PBE predicts that PdNi$_3$GeSi in Pmma (under 3 GPa pressure) has a cell parameter a of 4.980 Å, a b of 3.685 Å, a c of 8.108 Å, a volumetric mass density of 8.553 g cm⁻³, a mean nearest-neighbor separation of 2.380 Å and a shortest bond length from Pd to its first coordination sphere of 2.421 Å. PBEsol predicts that stannite Cu2ZnGeSe4 in I-42m (-1.5% biaxial strain in the (001) plane) has a cell parameter a of 5.479 Å, a c of 11.30 Å, a volumetric mass density of 5.686 g cm⁻³, a mean nearest-neighbor separation of 2.381 Å, a shortest bond length from Ge to its first coordination sphere of 2.414 Å and a largest Ge–ligand distance in the first coordination shell of 2.414 Å. Experimentally, unstrained Cu2ZnGeSe4 (stannite, I-42m) has a = 5.622, c = 11.06 Å (300 K) and a density of 5.52 g/cm³ (X-ray). PBEsol predicts that Cs2GeCl3I3 in R3m (-0.75% uniaxial strain along [0001]) has a cell parameter a of 7.839 Å, a c of 18.47 Å, a volumetric mass density of 4.185 g cm⁻³, a mean nearest-neighbor separation of 2.780 Å, a shortest bond length from Ge to its first coordination sphere of 2.311 Å and a largest Ge–ligand distance in the first coordination shell of 2.311 Å. LDA gives BaCuP in P6$_3$/mmc (uniaxial [0001] strain of -0.5%) a cell parameter a of 4.096 Å, a c of 9.106 Å, a volumetric mass density of 5.821 g cm⁻³, a mean nearest-neighbor separation of 2.670 Å, a shortest bond length from Ba to its first coordination sphere of 3.282 Å and a largest Ba–ligand distance in the first coordination shell of 3.282 Å. In the lab, unstrained BaCuP (P63/mmc) shows a = 4.239 Å (X-ray diffraction). PBEsol gives InGaNAs in P3m1 a cell parameter a of 3.751 Å, a c of 6.189 Å, a volumetric mass density of 6.022 g cm⁻³, a mean nearest-neighbor separation of 2.131 Å, a shortest bond length from N to its first coordination sphere of 1.945 Å and a largest N–ligand distance in the first coordination shell of 1.945 Å. PBE+U predicts that Na2SrV2O7 in I4/mmm has a cell parameter a of 3.888 Å and a c of 19.20 Å. PBEsol predicts that Al$_3$B$_3$N$_5$P in Cm has a cell parameter a of 12.64 Å, a b of 3.020 Å, a c of 7.057 Å, a volumetric mass density of 2.870 g cm⁻³, a mean nearest-neighbor separation of 1.635 Å and an angle β between the conventional lattice vectors a and c of 112.9 degrees. r2SCAN predicts that SnSi2CGe2 in P3m1 (at 10 GPa) has a cell parameter a of 3.660 Å, a c of 18.40 Å, a volumetric mass density of 5.168 g cm⁻³, a mean nearest-neighbor separation of 2.158 Å, a shortest bond length from C to its first coordination sphere of 1.869 Å and a largest C–ligand distance in the first coordination shell of 1.869 Å. rVV10 gives PbGeSe$_2$ in P4mm a cell parameter a of 5.173 Å, a c of 4.127 Å, a volumetric mass density of 6.583 g cm⁻³ and a mean nearest-neighbor separation of 2.831 Å. rev-vdW-DF2 predicts that ordered W$_{0.25}$Mo$_{0.75}$Te$_2$ in Imm2 (uniaxial [100] strain of +0.5%) has a cell parameter a of 3.553 Å, a b of 28.11 Å, a c of 6.116 Å, a volumetric mass density of 8.115 g cm⁻³, a mean nearest-neighbor separation of 2.731 Å and a shortest bond length from W to its first coordination sphere of 2.732 Å. r2SCAN gives Y$_2$HfTiO$_7$ in Cm a cell parameter a of 25.73 Å, a b of 3.734 Å, a c of 5.786 Å, a volumetric mass density of 6.180 g cm⁻³, a mean nearest-neighbor separation of 1.985 Å and an angle β between the conventional lattice vectors a and c of 93.70 degrees. PBEsol gives AgAuRe$_2$O$_8$ in I$\bar{4}$ a cell parameter a of 5.412 Å, a c of 11.13 Å, a volumetric mass density of 8.201 g cm⁻³ and a mean nearest-neighbor separation of 1.858 Å. PBEsol gives ordered Sn$_{0.5}$Si$_{0.125}$Ge$_{0.375}$ in Cm (under biaxial strain of -1.5% in the (001) plane) a cell parameter a of 15.70 Å, a b of 4.213 Å, a c of 7.458 Å, a volumetric mass density of 5.431 g cm⁻³, a mean nearest-neighbor separation of 2.539 Å and a shortest bond length from Si to its first coordination sphere of 2.445 Å. r2SCAN gives molybdenum mononitride (MoN) in P6$_3$/mmc (uniaxial [0001] strain of +0.8%) a cell parameter a of 2.845 Å, a c of 11.49 Å, a volumetric mass density of 9.068 g cm⁻³, a mean nearest-neighbor separation of 2.163 Å, a shortest bond length from N to its first coordination sphere of 2.143 Å and a largest N–ligand distance in the first coordination shell of 2.222 Å. Measurements on unstrained MoN (hexagonal) find a density of 9.18 g/cm³ (theoretical density). r2SCAN gives HfSi3C4 in P3m1 a cell parameter a of 3.179 Å, a c of 21.29 Å, a volumetric mass density of 5.540 g cm⁻³, a mean nearest-neighbor separation of 1.931 Å, a shortest bond length from C to its first coordination sphere of 1.871 Å and a largest C–ligand distance in the first coordination shell of 2.173 Å. PBEsol gives TaNb$_5$As$_2$P$_4$ in Imm2 a cell parameter a of 3.354 Å, a b of 3.358 Å, a c of 34.23 Å, a volumetric mass density of 7.920 g cm⁻³, a mean nearest-neighbor separation of 2.531 Å and a shortest bond length from Nb to its first coordination sphere of 2.511 Å. PBE+D3(BJ) predicts that WSeTe in P$\bar{6}$m2 has a cell parameter a of 3.385 Å, a c of 13.28 Å, a volumetric mass density of 9.840 g cm⁻³ and a mean nearest-neighbor separation of 2.633 Å. PBE predicts that Zr$_2$NiP in P2$_1$/m (under biaxial strain of +1.6% in the (001) plane) has a cell parameter a of 5.347 Å, a b of 3.706 Å, a c of 7.403 Å, a volumetric mass density of 6.601 g cm⁻³, a mean nearest-neighbor separation of 2.517 Å and a shortest bond length from Zr to its first coordination sphere of 2.675 Å. In the lab, Zr2NiP (P21/m) shows a = 5.264, b = 3.676, c = 7.293 Å (experimental cell quoted from ICSD 84826, on the paper's own axes). r2SCAN gives ordered W$_{0.875}$Mo$_{0.125}$ in P$\bar{4}$m2 (uniaxial [110] strain of -2%) a cell parameter a of 5.044 Å, a c of 5.053 Å, a volumetric mass density of 17.87 g cm⁻³, a mean nearest-neighbor separation of 2.587 Å, a shortest bond length from Mo to its first coordination sphere of 2.527 Å and a largest Mo–ligand distance in the first coordination shell of 3.120 Å. PBE gives Dy$_3$CoHg$_2$ in Fd$\bar{3}$m a cell parameter a of 13.12 Å. r2SCAN predicts that Ca$_2$LaCP in P4mm has a cell parameter a of 4.615 Å, a c of 6.015 Å, a volumetric mass density of 3.397 g cm⁻³, a mean nearest-neighbor separation of 2.486 Å, a shortest bond length from La to its first coordination sphere of 2.248 Å and a largest La–ligand distance in the first coordination shell of 2.248 Å. PBE+D3(BJ) predicts that ZrTi$_2$SnTe$_8$ in C2/m (uniaxial [010] strain of -0.75%) has a cell parameter a of 12.63 Å, a b of 7.755 Å, a c of 9.236 Å, a volumetric mass density of 6.555 g cm⁻³, a mean nearest-neighbor separation of 2.795 Å and a shortest bond length from Sn to its first coordination sphere of 2.936 Å. PBE+D3(BJ) gives tin(IV) fluoride (SnF$_4$) in I4/mmm a cell parameter a of 4.139 Å, a volumetric mass density of 4.627 g cm⁻³ and a mean nearest-neighbor separation of 1.969 Å. Measurements on it find a = 4.048, c = 7.93 Å (SnF4 type) and a density of 4.78 g/cm³ (tetragonal, 298 K). PBE gives W$_2$MoCrN$_4$ in P3m1 (remark: doubtful) a cell parameter a of 2.843 Å, a c of 11.18 Å, a volumetric mass density of 12.13 g cm⁻³, a mean nearest-neighbor separation of 2.130 Å, a shortest bond length from Cr to its first coordination sphere of 2.051 Å and a largest Cr–ligand distance in the first coordination shell of 2.136 Å. r2SCAN gives WTiSi$_2$ in Pmc2$_1$ a cell parameter a of 3.906 Å, a b of 4.830 Å, a c of 6.061 Å, a volumetric mass density of 8.360 g cm⁻³ and a mean nearest-neighbor separation of 2.481 Å. PBEsol predicts that AlBP$_2$ in R3m (under 4.5 GPa pressure) has a cell parameter a of 3.452 Å, a c of 17.70 Å, a volumetric mass density of 2.720 g cm⁻³, a mean nearest-neighbor separation of 2.054 Å and an average Al-site bond length (4 nearest neighbors) of 2.266 Å. PBEsol gives ordered Mg$_{0.5}$Zn$_{0.5}$O in Pm a cell parameter a of 5.583 Å, a b of 3.236 Å, a c of 7.880 Å, a volumetric mass density of 4.258 g cm⁻³, a mean nearest-neighbor separation of 1.970 Å and an angle β between the conventional lattice vectors a and c of 90.18 degrees. PBEsol predicts that α-lithium aluminate (under biaxial strain of -1.2% in the (0001) plane) has a cell parameter a of 2.770 Å, a c of 14.23 Å, a volumetric mass density of 3.474 g cm⁻³, a mean nearest-neighbor separation of 1.948 Å, a shortest bond length from O to its first coordination sphere of 1.902 Å and a largest O–ligand distance in the first coordination shell of 2.087 Å. As measured, unstrained LiAlO2 (R-3m) has a = 2.799, c = 14.18 Å. As measured, unstrained LiAlO2 (α, R-3m) has a density of 3.4 g/cm³ (theoretical density). PBEsol predicts that PdPt$_3$Si$_4$ in Amm2 has a cell parameter a of 3.407 Å, a b of 6.759 Å, a c of 9.902 Å, a volumetric mass density of 11.71 g cm⁻³, a mean nearest-neighbor separation of 2.432 Å and a shortest bond length from Pd to its first coordination sphere of 2.439 Å. PBEsol predicts that ScGaAl$_2$N$_4$ in P3m1 (under biaxial strain of -1.5% in the (0001) plane) has a cell parameter a of 3.167 Å, a c of 10.48 Å, a volumetric mass density of 4.098 g cm⁻³, a mean nearest-neighbor separation of 1.926 Å, a shortest bond length from Sc to its first coordination sphere of 1.998 Å and a largest Sc–ligand distance in the first coordination shell of 2.139 Å. PBE gives ordered In$_{0.5}$Ga$_{0.5}$N in P3m1 (under biaxial strain of +3% in the (11$\bar{2}$0) plane) a cell parameter a of 3.459 Å, a c of 5.729 Å, a volumetric mass density of 6.098 g cm⁻³, a mean nearest-neighbor separation of 2.044 Å, a shortest bond length from Ga to its first coordination sphere of 1.983 Å and a largest Ga–ligand distance in the first coordination shell of 2.108 Å. PBE+D3(BJ) gives SnMoS$_4$ in P$\bar{6}$m2 a cell parameter a of 3.367 Å, a c of 11.88 Å, a volumetric mass density of 4.881 g cm⁻³, a mean nearest-neighbor separation of 2.500 Å, a shortest bond length from Mo to its first coordination sphere of 2.455 Å and a largest Mo–ligand distance in the first coordination shell of 2.455 Å.